With r²SCAN, we obtain for SmPaGe2O8 (I-4m2, no. 119) a mean atomic volume of 13.5 Å3/atom.
Experiment gives PtBi2 (Pa-3) a volume of 25.08 Å³/atom (diffraction). Calculations on orthorhombic platinum dibismuthide with r2SCAN+rVV10 yield a mean atomic volume of 25.9 Å3/atom.
With r²SCAN, we obtain for Mg14TiZn (P-6m2) a mean atomic volume of 21.5 Å3/atom.
Calculations on Fr2NaLaBr6 (Fm-3m, no. 225) with r2SCAN+rVV10 yield a mean atomic volume of 38.0 Å3/atom.
With r²SCAN, we obtain for lutetium oxyhydride (LuHO) (F-43m, no. 216) a mean atomic volume of 11.3 Å3/atom.
With r2SCAN+U, we obtain for NiVO4 (Cm, no. 8) a mean atomic volume of 9.9 Å3/atom.
Calculations on CsHgZnCl5 (C2/c) with r2SCAN+rVV10 yield a mean atomic volume of 29.2 Å3/atom.
Calculations on KSnSe3 (P-1, no. 2) with r2SCAN+rVV10 yield a mean atomic volume of 30.6 Å3/atom.
Calculations on La3Cu2Zn3 (Cmcm, no. 63) with r²SCAN yield a mean atomic volume of 22.3 Å3/atom.
With r2SCAN+rVV10, we obtain for AgAuTe2S2 (P2/c, no. 13) a mean atomic volume of 24.4 Å3/atom.
Calculations on LaPt4Zn2Al (R-3m) with r²SCAN yield a mean atomic volume of 17.5 Å3/atom.
With r²SCAN, we obtain for Zr8Co2C (C2/m, no. 12) a mean atomic volume of 19.1 Å3/atom.
With r²SCAN, we obtain for NbV4W (F-43m, no. 216) a mean atomic volume of 14.6 Å3/atom.
Calculations on Cs5P2Br2 (Cmce, no. 64) with r2SCAN+rVV10 yield a mean atomic volume of 40.4 Å3/atom.
With r2SCAN+rVV10, we obtain for Cs2LiYbAt6 (Fm-3m, no. 225) a mean atomic volume of 44.8 Å3/atom.
Calculations on ScMgPd2 (P4/mmm) with r²SCAN yield a mean atomic volume of 16.9 Å3/atom.
Calculations on K2CrOF5 (Cmcm, no. 63) with r2SCAN+U yield a mean atomic volume of 15.0 Å3/atom.
Calculations on K3SnIrCl8 (Pmn21, no. 31) with r2SCAN+rVV10 yield a mean atomic volume of 26.4 Å3/atom.
With r²SCAN, we obtain for Ca3Ni6Sn5 (Immm, no. 71) a mean atomic volume of 18.7 Å3/atom.
With r²SCAN, we obtain for Ba4MgAg (P4/mmm) a mean atomic volume of 47.4 Å3/atom.
Calculations on Sc2SiTe (R-3m) with r²SCAN yield a mean atomic volume of 23.2 Å3/atom.
Calculations on MgAgInGa (R3m, no. 160) with r²SCAN yield a mean atomic volume of 20.9 Å3/atom.
Calculations on C15H10ClN3O5 (P-1) with r2SCAN+rVV10 yield a mean atomic volume of 10.1 Å3/atom.
Calculations on Na3Ce2TiS6 (C2/m, no. 12) with r²SCAN yield a mean atomic volume of 22.9 Å3/atom.